First-principles data

According to r2SCAN, Au2 Br4 Cs1 Rb5 (No. 12) ((001) in-plane biaxial strain of -1.5%) has a lowest zone-center optical phonon frequency (negative if imaginary) of 33.15 cm-1, a mean electronic dielectric constant ε$_∞$ of 2.803 and a n$_∞$ (orientational average) of 1.674.
According to PBEsol, Ruddlesden-Popper barium orthostannate (No. 139) ((001) in-plane biaxial strain of +0.8%) has a lowest zone-center optical phonon frequency (negative if imaginary) of 84.01 cm-1, a mean electronic dielectric constant ε$_∞$ of 4.404, a n$_∞$ (orientational average) of 2.099 and a n$_e$ − n$_o$ of 0.038.
According to HSE06, Cd3 Hg1 S4 Sn4 (No. 8) (+2% uniaxial strain parallel to [001]) has a calculated bandgap energy of 0.00 eV.
According to HSE06, C4 Hf3 Ti1 (No. 123) has a near-Fermi-level density of states (DOS, window half-width ≈ 0.2 eV) of 0.083 states/eV per atom.
According to r²SCAN+SOC, In7Sn2 (P-31m) (remark: doubtful) has a near-Fermi-level density of states (DOS, window half-width ≈ 0.2 eV) of 0.442 states/eV per atom.
In the lab, C1 I1 N1 (R3m) at ambient pressure shows a highest zone-centre phonon of 2172 cm⁻¹ (78 K, Raman). According to rVV10, C1 I1 N1 (No. 160) (external pressure of 1 GPa) (remark: without LO-TO splitting) has a highest phonon wavenumber at q = 0 (without LO–TO splitting) of 2143 cm-1.
At the r²SCAN+D3(BJ) level, C1 N2 O1 S2 (No. 19) (external pressure of 1 GPa) shows an atomic volume of 16.2 Å³/atom.
At the r2SCAN level, Mg4SnSSe4 (R3m) shows an atomic volume of 21.4 Å³/atom.
According to r2SCAN, NaAuF4 (I4/mcm) has an ε$_s$ of 4.9.
At the DD-RSH-CAM level, Ca1 H6 Mg2 (No. 123) ((110) in-plane biaxial strain of +0.8%) shows a calculated bandgap energy of 4.62 eV.
At the PBEsol level, B4P2AsSb (Pmm2) (at 5 GPa) shows a lowest zone-center optical phonon frequency (negative if imaginary) of 133.7 cm-1, an average lattice thermal conductivity at 300 K of 205.7 W/m·K and a direction-averaged lattice contribution to the thermal conductivity at 300 K with every element isotopically pure of 248.0 W/m·K.
According to r²SCAN+rVV10, Cd2 Pb2 S3 Te1 (No. 6) has an E$_{form}$ of -0.60 eV atom⁻¹.
In the lab, unstrained ZnS (4H, P63mc) shows a band gap of 3.85 eV. According to HSE12, 4H-zinc sulfide (+1.6% [0001] uniaxial strain, lateral dimensions fixed) has a calculated bandgap energy of 3.70 eV.
According to PBEsol+D3(BJ), calcium iodide (CaI$_2$) (No. 166) has an atomic volume of 36.8 Å³/atom.
At the SevenNet-0 (machine-learned potential) level, CrB-type YGe (Cmcm) (+1.2% shear strain between [010] and [100]) shows an E$_{strained}$ − E$_{unstrained}$ of 0.267 meV per atom and a shear stress σ$_s$ of 0.316 GPa.
According to r2SCAN, Cu2 S1 Se5 Sn2 Y2 (No. 1) (remark: doubtful: the cells may differ in a second way, such as a distortion that only some of them made, so their differences needn't come from the stated change) has a mixing energy relative to YCuSnS$_3$ and YCuSnSe$_3$ in the Ama2 structure of 1.072 meV per atom.
According to HISS, Co3Ni (Pm-3m) (at 4.5 GPa) (remark: without LO-TO splitting) has a highest phonon wavenumber at q = 0 (without LO–TO splitting) of 324 cm-1.
According to PBEsol, Cd5 Se2 Te4 Zn1 (No. 156) (remark: without LO-TO splitting) has a highest phonon wavenumber at q = 0 (without LO–TO splitting) of 192 cm-1.
According to HSE06, Br2 Ca1 Cl4 Sb1 Tl1 (No. 5) (+3% uniaxial strain parallel to [001]) has a calculated minimum direct band gap of 3.924 eV.
According to SCAN+rVV10, Ag1 Ga1 S1 Se1 (No. 12) (lattice fixed to that of InGaSSe) has a near-Fermi-level density of states (DOS, window half-width ≈ 0.2 eV) of 0.457 states/eV per atom.
At the LDA level, Mn1 Ni5 (No. 65) shows a net spin moment of 0.93 μB per atom.
At the r²SCAN+rVV10 level, TiNiCu (I4mm) shows an atomic volume of 12.5 Å³/atom.
According to r2SCAN, cesium silver bismuth bromide (Cs$_2$AgBiBr$_6$) (No. 225) has an atomic volume of 36.5 Å³/atom.
At the PBEsol level, Mg1 Sb1 Sr1 (No. 139) shows an elastic stiffness coefficient c$_{44}$ of 22.95 GPa, a ν$_{VRH}$ of 0.222, a longitudinal acoustic velocity (polycrystalline average) of 4.184 km/s, a transverse sound velocity v$_t$ of the polycrystalline aggregate of 2.502 km/s and a Debye characteristic temperature from elastic data of 269.0 K.
At the r2SCAN level, Mo1 Nb2 V1 (No. 216) shows a near-Fermi-level density of states (DOS, window half-width ≈ 0.2 eV) of 1.173 states/eV per atom and a mean magnitude of the group velocity on the Fermi surface of 4.982 10⁵ m/s.
According to r2SCAN, F1 Ga1 Mo1 O4 (No. 129) has an E$_{form}$ of -2.22 eV atom⁻¹.
At the HSE06 level, gamma′-trinickel aluminide (No. 221) ((110) in-plane biaxial strain of +1.2%) shows an atomic volume of 11.3 Å³/atom.
At the PBEsol level, TiSiO4 (F-43m) (+3% biaxial strain in the (001) plane) shows an E$_{strained}$ − E$_{unstrained}$ of 9.511 meV per atom and a mean biaxial stress (tension positive) of 2.545 GPa.
According to MACE-MPA-0 (machine-learned potential), Cr1 Cu3 Te4 (No. 215) has an E$_{form}$ of -0.13 eV atom⁻¹.
According to r2SCAN, Bi1 Cd1 Cl6 Tl1 (No. 149) (remark: without LO-TO splitting) has a highest phonon wavenumber at q = 0 (without LO–TO splitting) of 248 cm-1.
At the PET-MAD-S 1.6 (machine-learned potential) level, Mg1 Pb2 Sn1 Te4 (No. 10) shows an E$_{form}$ of -0.56 eV atom⁻¹.
At the r2SCAN level, Cd4AsP7 (P2) shows a CBM effective mass of 0.30 m0.